First-principles data

Crystal, Space group, System, Theory, Result, experimental value
rhombohedral ScIn3Se6, "R3m, No. 160", -, r²SCAN+D3(BJ), density 5.688 g/cm³; mean distance to the nearest neighbour 2.682 Å; lattice constant a 3.932 Å; lattice constant c 56.46 Å; mean distance from the In site to its 6 nearest neighbours 2.788 Å, -
BaSr2Pb3Se6, C2/m, -, PBEsol, volume 30.1 Å³ per atom, -
trigonal TaV4CN4, "P3m1, No. 156", -, r²SCAN, density 8.232 g/cm³; mean distance to the nearest neighbour 2.086 Å; lattice constant a 2.803 Å; lattice constant c 13.43 Å; mean distance from the V site to its 6 nearest neighbours 2.084 Å, -
monoclinic YSc2In3S6, "C2/m, No. 12", -, r²SCAN, theoretical smallest direct gap 1.384 eV, -
trigonal HfMoSi2C4, "P3m1, No. 156", -, r²SCAN-L, volume 12.3 Å³ per atom, -
Al3PSb2, P3m1, -1.6% uniaxial strain along [0001], PET-OMAD-S (machine-learned potential), "energy relative to the unstrained cell 2.173 meV/atom; uniaxial stress, positive in tension -1.652 GPa", -
orthorhombic SO2, "Aea2, No. 41", -, r²SCAN+rVV10, theoretical band gap 2.78 eV, -
tetragonal TiS2, "I41/amd, No. 141", -, WC, theoretical band gap 0.00 eV, "TiS2 (P-3m1): band gap = 0.3 eV (give or take 0.1, an indirect gap, at an unstated temperature, by angle-resolved photoemission, on a nearly stoichiometric sample)"